Simulation summary

Formula, Symmetry, System, observed, Functional, Remark, Result
LiLa2FeO6, "R-3, #148", -, -, HISS, not the ground state, computed maximum gap around the Fermi energy 2.909 eV; computed electronic gap between occupied and empty levels 2.909 eV; maximum spin magnetic moment on a single atom 2.837 Bohr magnetons
CdHg3Te4, "P-4m2, #115", "v_Te⁰ defect (next to 2 Cd and 2 Hg), calculated in a cell of 32 atoms", -, HSE12s, -, computed maximum gap around the Fermi energy 0.915 eV; computed electronic gap between occupied and empty levels 0.915 eV
Pb6S4SeTe, "Cm, #8", "v_Pb⁰ defect (next to 3 S and 2 Te), calculated in a cell of 36 atoms", -, HSE06 hybrid DFT, -, computed maximum gap around the Fermi energy 1.321 eV; computed electronic gap between occupied and empty levels 1.321 eV
MgZn3O4, "Cmmm, #65", "Zn_Mg⁰ defect, calculated in a cell of 32 atoms", "MgZn3O4 (alloy, P63mc): band gap = 3.83 eV (film, optical absorption)", HSE06 hybrid DFT, -, computed maximum gap around the Fermi energy 3.001 eV; computed electronic gap between occupied and empty levels 3.001 eV
orthorhombic CuGeO3, Pmma, -, "optical gap = 3.5 eV (roughly, at an unstated temperature, from the absorption edge)", LC-ωPBE, not the ground state, computed maximum gap around the Fermi energy 8.546 eV; computed electronic gap between occupied and empty levels 8.546 eV; maximum spin magnetic moment on a single atom 0.770 Bohr magnetons
trirutile MgBi2O6, -, "Hf_Bi defect, 1/8 substitution", "undoped MgBi2O6 (P42/mnm): band gap = 1.8 eV (powder, optical band gap)", HSE06 hybrid DFT, -, computed maximum gap around the Fermi energy 1.372 eV; computed electronic gap between occupied and empty levels 0.000 eV
BaCuPS4, "I-4, #82", "Zn_Cu defect, 1/4 substitution", -, r²SCAN+rVV10, -, computed maximum gap around the Fermi energy 1.956 eV; computed electronic gap between occupied and empty levels 0.000 eV
BaZnCl4, "Pbcn, #60", -, -, HSE12, -, computed maximum gap around the Fermi energy 6.655 eV; computed electronic gap between occupied and empty levels 6.655 eV
Ge6SSe4Te, P1, -, -, HSE06 hybrid DFT, -, computed maximum gap around the Fermi energy 0.508 eV; computed electronic gap between occupied and empty levels 0.508 eV
CdZn2Se3, "P3m1, #156", -, -, B3LYP, -, computed maximum gap around the Fermi energy 2.131 eV; computed electronic gap between occupied and empty levels 2.131 eV
MgGaAlO4, "C2/m, #12", "Cd_Ga defect, 1/6 substitution", -, revPBE0, -, computed maximum gap around the Fermi energy 3.502 eV; net magnetic moment of the simulation cell (spin only) 1 Bohr magnetons; maximum spin magnetic moment on a single atom 0.700 Bohr magnetons
BaP3, "C2/m, #12", "As_P defect (3-fold site), 1/24 substitution", -, HSE06 hybrid DFT, -, computed maximum gap around the Fermi energy 1.194 eV; computed electronic gap between occupied and empty levels 1.194 eV